orthorhombic SiGe (space group Pmm2), +3% biaxial strain in (001), no Poisson relaxation; PET-MAD-S 1.6 (machine-learned potential) (remark: without LO-TO splitting); highest Γ-point phonon frequency: 443 cm-1 [measured: Si0.5Ge0.5 (diamond-type random alloy, Fd-3m): highest zone-centre phonon 490 cm⁻¹ (film, 300 K, Raman scattering)]